When KCuTe (space group P63/mmc) is calculated with BEEF-vdW, the atomic volume is 30.5 Å3/atom. Experimentally, KCuTe (P63/mmc) has a volume of 28.57 Å³/atom (diffraction).
When calcium indium gallium telluride (Ca₂In₃GaTe₈) (space group #6) is calculated with PET-OMat-S (machine-learned potential), the atomic volume is 34.6 Å3/atom.